Simulation summary

| Formula | Space group | Case | Functional | Remark | Result | observed |
|---|---|---|---|---|---|---|
| (10-3) YSc$_{3}$O$_{6}$ surface | P2$_{1}$/m, no. 11 | - | r2SCAN+rVV10 | - | E$_{surf}$ 1.7 J/m^2 | - |
| CsCdInF$_{6}$ | Imma, no. 74 | - | r2SCAN | - | density ρ 4.53 g/cm^3; E$_{hull}$ (compound itself excluded from the hull) 26 meV/atom; E$_{coh}$ 3.82 eV/atom | - |
| In$_{5}$As$_{3}$Se$_{3}$ | Cm, no. 8 | elements: metals | r2SCAN | another defect is cheaper | E$_{form}$ of the lowest-energy stoichiometric antisite pair 2.66 eV | - |
| (001) Li$_{2}$CaSn$_{4}$ surface | I4/mmm, no. 139 | - | the study of adsorption in HSE06+D4 (starting from r2SCAN's structures) | - | energy of adsorption of OH from the D4-corrected HSE06 hybrid functional -1.28 eV; ΔE$_{ads}$ of O (HSE06-D4) -0.27 eV; difference in adsorption energies (O minus OH) at the HSE06-D4 level 1.01 eV | - |
| AgBi$_{3}$Ta$_{12}$O$_{36}$ | P1, no. 1 | - | r2SCAN | - | density ρ 8.56 g/cm^3; E$_{hull}$ (compound itself excluded from the hull) 38 meV/atom; E$_{coh}$ 6.68 eV/atom | - |
| Zr$_{15}$VO$_{32}$ | P1, no. 1 | - | r2SCAN0 | - | density ρ 6.09 g/cm^3; E$_{hull}$ (compound itself excluded from the hull) 35 meV/atom | - |
| Pt7Sn8ReS8 | P1, no. 1 | - | r2SCANh | - | formation energy from the elements -0.6 eV/atom | - |
| Y$_{3}$In | P6$_{3}$/mmc, no. 194 | - | r2SCAN | - | K$_{0}$ 51 GPa | - |
| antifluorite Mg$_{2}$Si | - | - | QSGW | - | E$_{g}$^dir (QSGW) 2.64 eV | smallest direct gap 2.17 eV (roughly, at 77 K, by reflectivity) |
| TaWNi$_{6}$ | Pmm2, no. 25 | - | r2SCAN | - | computed band gap 0.0 eV | - |
| LaScNiP$_{2}$ | P6$_{3}$mc, no. 186 | - | r2SCAN | - | formation energy from the elements -1.5 eV/atom | - |
| Sr$_{8}$Hf$_{7}$VN$_{16}$ | C2/m, no. 12 | - | r2SCANh | - | cell volume per atom 14 Å³/atom | - |
| Nb$_{2}$Si | I4/mcm, no. 140 | - | r2SCAN+rVV10 | - | cell volume per atom 16 Å³/atom | - |
| (100) Fe$_{2}$Co$_{3}$Al surface | Cmmm, no. 65 | - | r2SCAN | - | work function φ 4.9 eV | - |
| (11-21) La$_{3}$CdAlS$_{7}$ surface | P6$_{3}$, no. 173 | - | r2SCAN | - | E$_{surf}$ 0.7 J/m^2 | - |
| BaO2·8H2O | C2/c | - | HSE06 | - | computed smallest direct band-gap energy E$_{g}$,dir 5.57 eV | - |
| BaSi(PO$_{4}$)$_{2}$ | C2/m, no. 12 | - | an estimate of Ce³⁺'s light (PBEsol ΔSCF and a learned potential's force constants) | - | estimated Ce³⁺ Stokes shift 0.07 eV; estimated bandwidth of each component of the Ce³⁺ emission doublet at 300 K 107 meV | - |
| CaScBi | P4/nmm | - | r2SCAN | - | computed band gap 0.0 eV | - |
| (10-11) Ba$_{8}$La$_{15}$ScO$_{32}$ surface | R-3m, no. 166 | - | r2SCAN | may be polar | E$_{surf}$ 1.0 J/m^2 | - |
| (111) ThCu$_{2}$Ge$_{2}$ surface | C2/m, no. 12 | - | r2SCAN | - | E$_{surf}$ 1.3 J/m^2 | - |
| YVO3 | Pnma | (121) surface | r2SCAN | with the H2O split | adsorption energy for H$_{2}$O bound to a cationic metal or metalloid centre -1.85 eV; E$_{ads}$(H$_{2}$O) − E$_{ads}$(NH$_{3}$) on a metal or metalloid ion -0.50 eV | - |
| Sc$_{11}$Ga$_{20}$CrO$_{48}$ | P1, no. 1 | - | r2SCAN | the magnetic order is undecided | net magnetic moment μ 0.0 Bohr magnetons per atom | - |
| YZr$_{4}$N$_{6}$ | Cmcm, no. 63 | - | r2SCAN | - | modulus of rigidity (G) 128 GPa; elastic modulus 320 GPa | - |
| (100) Rb$_{2}$CdSnTe$_{4}$ surface | I-42m, no. 121 | - | r2SCAN+rVV10 | - | E$_{surf}$ 0.3 J/m^2 | - |
| Zr$_{5}$NiSn$_{3}$ | P6$_{3}$/mcm, no. 193 | - | PBEsol | - | cell volume per atom 20 Å³/atom | - |
| NbMn$_{2}$Pd$_{9}$ | P4/mmm, no. 123 | - | r2SCAN | - | K$_{0}$ 173 GPa | - |
| AlSiCN | Pmn2$_{1}$, no. 31 | - | HSE06 | - | computed band gap 4.0 eV | - |
| (10-11) TiWSi surface | P-62m, no. 189 | - | r2SCAN | - | E$_{surf}$ 2.6 J/m^2 | - |
| Tl$_{2}$Ge$_{2}$Se$_{5}$ | C2/c, no. 15 | - | r2SCAN+rVV10 | - | formation energy from the elements -0.4 eV/atom | - |
| Y2ZnGe3 | Pnma | - | r2SCAN | - | cell volume per atom 21 Å³/atom | - |
| (001) Ti$_{3}$CO$_{3}$ surface | P2$_{1}$/m, no. 11 | - | r2SCAN | - | r²SCAN adsorption energy of H 0.036 eV | - |
| (100) Zn$_{2}$NCl surface | Pna2$_{1}$, no. 33 | - | r2SCAN | - | ionization energy 5.8 eV | - |